Simulation summary

At the r²SCAN+D4 level, C4N4Se (No. 15) shows a volume per atom of 16.8 Å³/atom.
At the r²SCAN level, La2RuVO6 (No. 14) shows a D_calc of 7.17 g/cm^3, an energy relative to competing phases of 141 meV atom⁻¹ and a cohesive energy of 6.44 eV/atom.
At the r²SCAN+rVV10 level, EuHgSn (No. 186) shows a B_0 of 52 GPa.
At the r²SCAN level, TaPd6In (No. 123) shows a magnetization M of 0.00 μB per atom.
According to r²SCAN, Cs2KYCl6 (No. 225) has a D_calc of 2.88 g/cm^3, an energy relative to competing phases of 1 meV atom⁻¹ and a cohesive energy of 3.90 eV/atom.
At the r²SCAN level, TiMnSb (No. 216) shows a volume per atom of 19.8 Å³/atom.
According to r²SCAN+rVV10, Gd2OSe2 (No. 62) has a calculated bandgap of 1.91 eV.
According to HSE06, SrDy2O4 (No. 62) (remark: 4f moments left out) has a magnetization M of 0.00 μB per atom.
According to r²SCAN+U, Cs2CuMnF6 (No. 136) has a D_calc of 5.20 g/cm^3 and an energy relative to competing phases of 19 meV atom⁻¹.
According to PBE, HoWC2 (No. 62) has a D_calc of 11.97 g/cm^3, an energy relative to competing phases of 10 meV atom⁻¹ and a D(E_F) of 0.30 per eV per atom.
According to r²SCAN+U+rVV10, ferrous bromide (No. 122) has a volume per atom of 29.6 Å³/atom. Experimentally, FeBr2 (P-3m1) has a volume of 25.63 Å³/atom (293 K, diffraction).
At the r²SCAN level, MgCo2 (No. 227) shows a max. atomic moment of 1.85 μ_B, a μ_0M of 0.94 T, an abs(P(E_F)) of 58 % and an energy of the lowest non-ferromagnetic order relative to the ferromagnetic state of 121 meV per magnetic atom.
According to r²SCAN, Nb4TcSi (P4/mcc) has a magnetization M of 0.00 μB per atom.
According to diffusion Monte Carlo on cohesion (with LDA's fixed nodes), KAlSiO4 (No. 82) has a DMC cohesive energy of 5.92 eV/atom.
At the r²SCAN+rVV10 level, CaIrSi (No. 129) shows a magnetization M of 0.00 μB per atom.
According to evGW0 from r²SCAN, monosodium phosphate (No. 43) has a minimum vertical QP gap in eigenvalue-only self-consistent GW with fixed W (evGW0) of 9.97 eV.
At the r²SCAN level, Mn2NiSb2 (No. 187) shows a max. atomic moment of 3.91 μ_B, a μ_0M of 0.00 T, an abs(P(E_F)) of 0.0 % and an energy of the lowest non-ferromagnetic order relative to the ferromagnetic state of -24 meV per magnetic atom.
According to PBE, Tb3Ni3Ga2 (No. 63) has a B_0 of 85 GPa.
According to mBJ, Cs2PbSn (No. 59) has a calculated E_g^dir − E_g (mBJ) of 0.09 eV.
According to r²SCAN+rVV10, β-cadmium(II) hydroxide has a D_calc of 5.01 g/cm^3, an energy relative to competing phases of -21 meV atom⁻¹ and a cohesive energy of 3.53 eV/atom. Experimentally, it has a density of 4.79 g/cm³ (given as specific gravity).
According to HSE06, BiB2AsO6 (No. 1) has a magnetization M of 0.00 μB per atom.
According to r²SCAN+rVV10, BaCuBi (No. 194) has a heat of formation of -0.68 eV/atom.
According to r²SCAN, ReO2 (P42/mnm) has a volume per atom of 10.8 Å³/atom. Experiment gives ReO2 (Pbcn) a volume of 10.41 Å³/atom (diffraction).
According to r²SCAN, Y2Co3Si5 (No. 15) has a volume per atom of 14.6 Å³/atom.